Computed values

| crystal | space group | case | functional | remark | result | measured |
|---|---|---|---|---|---|---|
| ZrTiPd2Si4 | Pm | +1.5% shear strain between [010] and [001] | PBEsol | - | N(E) within ~0.2 eV of E_F 0.416 states/eV per atom; ΔE vs. the undeformed cell 0.804 meV atom⁻¹; shear component of the stress tensor 1.139 GPa | - |
| tetragonal TiGe₂ | I4/mmm, tetragonal | - | PBE | - | theoretical density 6.513 g/cm^3; mean nearest-neighbor separation 2.769 Å; cell length a 3.374 Å; c-axis length 8.651 Å; closest interatomic contact involving titanium 2.769 Å | TiGe2 (TiSi2 type, Fddd): density 6.69 g/cm³ (X-ray) |
| trigonal ScInAlN₃ | P3m1, trigonal | -1% (0001) biaxial strain | PBEsol | - | strain perpendicular to the (0001) plane 0.452 % | - |
| CdZn2Se3 | P63mc | - | PBE | - | computed E_gap 0.7 eV | - |
| Cd2AlIn3O8 | R-3m | +1.2% biaxial strain in the (0001) plane | LDA | doubtful | directionally averaged hole effective mass (harmonic mean) 1.774 m_e | - |
| Al4PNS3 | P-6m2 | - | PET-OMAD-S (machine-learned potential) | - | E_form -0.4 eV atom⁻¹ | - |
| tetragonal BaTiO₃ | P4mm, tetragonal | -2.4% (001) biaxial strain | RPBE | - | average volume per atom 14 A^3/atom | unstrained BaTiO3 (P4mm): volume 12.85 Å³/atom (diffraction) |
| ThSbTe | P4/nmm | - | AM05 | - | average volume per atom 29 A^3/atom | - |